Calculated properties

Calculations on PtNiS2 (space group Pmmm) with SCAN yield an average DOS within approximately ±0.2 eV of the Fermi level of 0.115 states/eV per atom.

Calculations on ordered Hf0.75Zr0.25O2 (space group P-42m, tetragonal) (under uniaxial strain of +0.5% in the [001] direction) with PET-MAD-S 1.6 (machine-learned potential) yield an atomic volume of 11.2 Å³/atom.

With RPBE, we obtain for YInN2 (space group P4/mmm, tetragonal) an atomic volume of 14.5 Å³/atom.

Experiment gives BP (sphalerite, F-43m) a density of 2.97 g/cm³ (theoretical (X-ray) density). Calculations on rock-salt BP with PBEsol yield a density of 3.514 g/cm3, a mean nearest-neighbour distance of 2.145 angstrom, a lattice constant a of 4.290 angstrom and a mean distance between the boron site and the 6 closest atoms of 2.145 angstrom.

With PBE, we obtain for ordered Ba0.5Sr0.5RuO3 (space group Imm2, orthorhombic) (-0.5% equibiaxial strain in (001)) an average DOS within approximately ±0.2 eV of the Fermi level of 0.386 states/eV per atom, a degree of spin polarisation around E_F of -40.46 %, a largest local spin magnetic moment μ_spin of 1.328 μB, an E_strain of 0.662 meV atom⁻¹ and an average in-plane stress (σ_xx + σ_yy)/2 (tensile > 0) of -1.402 GPa.

Experiment gives unstrained MnI2 (trigonal, P-3m1) an ordered moment of 4.6 μB (for Mn, 1.3 K). Calculations on MnI2 (space group C2/m) (+0.8% uniaxial strain along [010]) with LDA yield a largest local spin magnetic moment μ_spin of 4.351 μB, a hole effective mass (harmonic mean over directions) of 0.632 m_0, an E_strain of 0.312 meV atom⁻¹ and a uniaxial tensile stress (negative in compression) of 0.405 GPa.

With PET-OMat-S (machine-learned potential), we obtain for InGa4AlAs6 (space group Cm, monoclinic) a softest optical mode frequency at q = 0 (negative if unstable) of 40.54 1/cm.

Experiment gives AgY (Pm-3m) a volume of 23.70 Å³/atom (diffraction). Calculations on AgY (space group Pm-3m, cubic) with rSCAN yield an atomic volume of 23.8 Å³/atom.

Calculations on ordered Sc0.5Ga0.5N (space group P3m1, trigonal) with PET-MAD-S 1.6 (machine-learned potential) yield a B_0 of 154 GPa.

Calculations on BiFe2SbO6 (space group Cm, monoclinic) with PBE yield an atomic volume of 14.4 Å³/atom.

Experiment gives CdO (Fm-3m) a bulk modulus of 148 GPa (monteponite, 298 K, isothermal, K' fixed at 4). Calculations on CdO (space group Fm-3m, cubic) with PBE yield a B_0 of 126 GPa.

Calculations on AuAlCl4 (space group C2/m, monoclinic) with PBEsol+D3 yield an atomic volume of 20.8 Å³/atom.